Simulation summary

Calculations on hexagonal Li₂Pd (P6/mmm) with r2SCAN+rVV10 yield a V/N of 13.7 Å³/atom. As measured, Li2Pd (P6/mmm) has a volume of 14.09 Å³/atom (diffraction).
With r²SCAN, we obtain for orthorhombic Ba₃Ti₂O₇ (Fmm2) a rigidity modulus of 53 GPa and an elastic modulus of 135 GPa.